Computed values

compound  space group  system  observed  theory  remark  result
Ta3WC4  Pm-3m  -  -  PET-MAD-S 1.6 (machine-learned potential)  without LO-TO splitting  highest phonon wavenumber at q = 0 (without LO–TO splitting) 556 cm-1
GdI3O9  P2_1/c  -  -  revPBE0  -  calculated band-gap energy 5.17 eV
Ge8SiC7  P3m1  +1.6% (0001) biaxial strain  -  r²SCAN+rVV10  -  average DOS within approximately ±0.4 eV of the Fermi level 0.223 states/eV per atom; energy difference ΔE with respect to the unstrained lattice 5.492 meV atom⁻¹; ⟨σ∥⟩ (tension positive) 4.195 GPa
Hf3Pd4Si4  Immm  -  -  PBEsol  -  formation enthalpy -0.91 eV/atom
Hf2RuNiBi2  I-42d  -  -  LC-ωPBE  -  c33 276.4 GPa; c44 82.24 GPa; VRH Poisson's ratio 0.277; longitudinal sound speed in the polycrystalline material 4.594 km/s; polycrystalline transverse sound velocity 2.551 km/s; ΘD (elastic) 311.6 K
SrSnHf2O6  P4/mmm  -  -  r2SCAN  -  atomic volume 13.8 Å³/atom
CdSnZn2O4  P2/m  -  -  MACE-MPA-0 (machine-learned potential)  -  bulk modulus K 108 GPa
CrPd3  I4/mmm  at 5 GPa  -  TM  -  average DOS within approximately ±0.2 eV of the Fermi level 1.179 states/eV per atom; spin polarization near the Fermi level 46.99 %; largest single-site spin moment (m_max) 2.835 μB
YNiSb  F-43m  -  -  LDA  -  harmonic mean of the directional hole effective masses 0.266 m_e
C18H12N4  P-1  at 1 GPa  -  HSE06+D3  -  maximum first-shell H–neighbour separation r_max 1.092 angstrom; volumetric change -7.484 %
MgCr5O8  F-43m  -  -  r²SCAN-L  -  largest single-site spin moment (m_max) 3.547 μB
TaTi4W5  P4/mmm  -  -  PBEsol  -  average DOS within approximately ±0.2 eV of the Fermi level 1.422 states/eV per atom; GH 50.39 GPa; E_VRH 140.2 GPa; c11 278.8 GPa; c12 174.5 GPa; c13 183.9 GPa
rock-salt YN  Fm-3m  +3.38% shear strain between [001] and [110]  -  PBEsol  -  energy difference ΔE with respect to the unstrained lattice 6.447 meV atom⁻¹; shearing stress 4.253 GPa
In5Sn2  C2/m  +1.5% uniaxial strain parallel to [100]  -  PBEsol  doubtful  average DOS within approximately ±0.2 eV of the Fermi level 0.453 states/eV per atom
Mg2Pb3S3Se2  Imm2  at 4 GPa  -  r2SCAN  -  average electron effective mass 0.29 m_e
HfCo5  F-43m  -  -  mBEEF  -  magnetic moment per atom 1.21 Bohr magnetons per atom
P3Cl14Br  I4/m  -  -  SCAN+rVV10  -  calculated band-gap energy 2.10 eV
CoCuO4  I4_1md  lattice parameters set to IrCuO4 values  -  PBEsol  -  magnetic moment per atom 0.39 Bohr magnetons per atom
Li2MgY3S6  C2/m  +1.5% shear deformation between [001] and [010]  -  r²SCAN+SOC  -  average DOS within approximately ±0.4 eV of the Fermi level 0.228 states/eV per atom
Mg4Zn3O7  R3m  -1.5% biaxial strain in the (11-20) plane  -  rigid-ion Morse (force field)  -  energy difference ΔE with respect to the unstrained lattice 4.839 meV atom⁻¹; ⟨σ∥⟩ (tension positive) -5.659 GPa
Ti3HfC4  Cmmm  -3% (001) biaxial strain  -  GFN1-xTB (tight binding)  -  atomic volume 10.0 Å³/atom
Nb8Re  I4/mmm  -  -  HISS  -  calculated band-gap energy 0.00 eV
orthorhombic AgCNS  -  +3% (001) biaxial strain  -  r2SCAN  -  maximum first-shell S–neighbour separation r_max 1.647 angstrom; out-of-plane strain normal to (001) -3.871 %
Ba2Rh2Zn  C2/c  -  -  LDA  -  average DOS within approximately ±0.2 eV of the Fermi level 0.441 states/eV per atom
Sc2Rh4ZnSn  R-3m  -  -  MS-B86bl  -  average DOS within approximately ±0.2 eV of the Fermi level 0.165 states/eV per atom
Sr2AgO2I  R-3m  -  -  SevenNet-l3i5 (machine-learned potential)  -  c44 12.22 GPa; VRH Poisson's ratio 0.339; longitudinal sound speed in the polycrystalline material 3.811 km/s; polycrystalline transverse sound velocity 1.880 km/s; ΘD (elastic) 213.7 K
Al4B3P3As4  R3m  uniaxial [0001] strain of +1.5%, laterally clamped  -  AK13  -  harmonic mean of the directional hole effective masses 0.356 m_e
C3H6N8  P-1  -  volume 8.57 Å³/atom (150 K, diffraction)  r²SCAN+rVV10  -  atomic volume 8.2 Å³/atom
NiAgCu6  Pmm2  -1% (010) biaxial strain  -  r2SCAN  -  a-axis length 2.587 angstrom; b-axis length 8.468 angstrom; c-axis lattice parameter 4.360 angstrom; ρ_calc 9.525 g cm⁻³; ⟨dNN⟩ 2.500 angstrom; min. Ni–1NN distance 2.471 angstrom
ScPS2Se2  P1  -  -  PBEsol  -  average electron effective mass 0.82 m_e
CuInNiSn2  P3m1  -  -  HSE06  doubtful: it includes the strain energy of another functional's geometry  formation enthalpy -0.01 eV/atom
Au2InSn  R-3m  -  -  optB88-vdW  doubtful: it includes the strain energy of another functional's geometry  formation enthalpy -0.06 eV/atom